Simulation summary

| crystal | symmetry | system | measured | theory | heat of formation [eV per atom] |
|---|---|---|---|---|---|
| MgTe | No. 216 | - | MgTe (phase not stated): formation enthalpy = -50 kcal/mol (298 K) | r2SCAN+rVV10 | -1.03 |
| Zr0.75V0.25O2 | No. 14 | configurationally random alloy | - | r2SCAN | -3.41 |
| M'-type YTaO4 | - | - | formation enthalpy = -2067 kJ/mol (M' monoclinic, powder, 298 K, oxide melt solution calorimetry with literature oxide enthalpies) | r2SCAN | -3.56 |
| Ta0.75V1.25O5 | No. 15 | configurationally random alloy | - | r2SCAN | -2.66 |
| Pt0.75Pd0.25S | No. 84 | configurationally random alloy | - | r2SCAN | -0.50 |
| TaCoP | No. 62 | - | - | r2SCAN | -0.80 |
| Gd0.75Y0.25TaO4 | C2/c | random alloy | - | r2SCAN | -3.52 |
| BaSn2O3 | Pca21 | - | - | r2SCAN+rVV10 | -1.99 |
| Sr3Al2P4 | No. 15 | - | - | r2SCAN | -1.19 |
| LiNb0.875Ta0.125O3 | R3c | random alloy | - | r2SCAN | -2.81 |
| CrN | No. 63 | - | CrN (Fm-3m): formation enthalpy = -117.2 kJ/mol (298 K) | r2SCAN | -0.84 |
| CsHgI2F | P21/m | - | - | r2SCAN+rVV10 | -1.37 |